Q: What does DFT-r2SCAN give for rhombohedral perovskite MnLaO3?
A: The V/N is 12 Å³/atom.
Measurements on it find a volume of 11.80 Å³/atom (diffraction).

Q: What does DFT-r2SCAN give for LaCoPoO6 (P312)?
A: The V/N is 14 Å³/atom.

Task: estimate the DFT-PBEsol result for LiMn3Pt4Sn4 (P-43m).
Answer: V/N 19 Å³/atom

Q: What does HISS+SOC give for Al3Cu2CoZrSc2 (Amm2, No. 38)?
A: The V/N is 16 Å³/atom.

Task: estimate the DFT-r2SCAN result for Al4NiPtRu2 (Pmm2, No. 25).
Answer: V/N 13 Å³/atom

Task: estimate the vdW-DF3-opt1 result for CuAg2NTe4 (P-421m, No. 113).
Answer: V/N 25 Å³/atom

Q: What does DFT-PBEsol give for Cd3Pd (P63/mmc, No. 194)?
A: The V/N is 19 Å³/atom.

Q: What does MACE-MPA-0 (machine-learned potential) give for Co4Sc3LaGe2Si2 (I4mm, No. 107) (remark: doubtful: it relaxed to a cell whose proportions differ from the given one's by over 8%)?
A: The V/N is 17 Å³/atom.

Task: estimate the DFT-PBEsol result for MoCuO4-III (remark: not the ground state).
Answer: V/N 11 Å³/atom
In the lab, it shows a volume of 11.13 Å³/atom (diffraction).

Q: What does DFT-PBEsol give for VIrAl2 (Fm-3m)?
A: The V/N is 14 Å³/atom.

Task: estimate the SevenNet-0+D3(BJ) (machine-learned potential) result for Al2InB2As5 (Cm, No. 8).
Answer: V/N 19 Å³/atom

Q: What does Stillinger-Weber (force field) give for Hg8Cd2SeS3Te6 (Pm, No. 6)?
A: The V/N is 30 Å³/atom.

Q: What does PET-OMat-S (machine-learned potential) give for FeTaSi (Pnma, No. 62)?
A: The V/N is 13 Å³/atom.

Q: What does DFT-HSE06 give for Ga2Rb2Se3S (P1, No. 1)?
A: The V/N is 33 Å³/atom.

Q: What does MS2 give for Ga2MgCa (Fm-3m, No. 225)?
A: The V/N is 21 Å³/atom.

Task: estimate the DFT-PBEsol result for BaGe7As3P9 (P1).
Answer: V/N 22 Å³/atom

Task: estimate the DFT-PBEsol result for BiZnSrSb (I4/mmm, No. 139).
Answer: V/N 28 Å³/atom

Q: What does SevenNet-l3i5 (machine-learned potential) give for η-Sn4Au (Ccce, No. 68)?
A: The V/N is 26 Å³/atom.
In the lab, Sn4Au (Aea2) shows a volume of 24.84 Å³/atom (diffraction).

Q: What does PET-MAD-S 1.6 (machine-learned potential) give for TaCsSBr4 (C2, No. 5)?
A: The V/N is 33 Å³/atom.

Q: What does DFT-HSE06 give for Hf3Co2Si4 (C2/m, No. 12)?
A: The V/N is 15 Å³/atom.

Task: estimate the DFT-HSE06 result for Pb2AgLiTe2F2 (P-4m2, No. 115).
Answer: V/N 22 Å³/atom

Task: estimate the SevenNet-l3i5 (machine-learned potential) result for PbTl2HgBr4 (C2/m, No. 12) (remark: doubtful: it relaxed to a cell whose proportions differ from the given one's by over 8%).
Answer: V/N 39 Å³/atom

Task: estimate the SevenNet-0 (machine-learned potential) result for Ti4Mn2FePd (I-4m2).
Answer: V/N 14 Å³/atom

Task: estimate the DFT-PBEsol result for Ga2Y (P6/mmm, No. 191).
Answer: V/N 20 Å³/atom
Experiment gives it a volume of 21.10 Å³/atom (diffraction).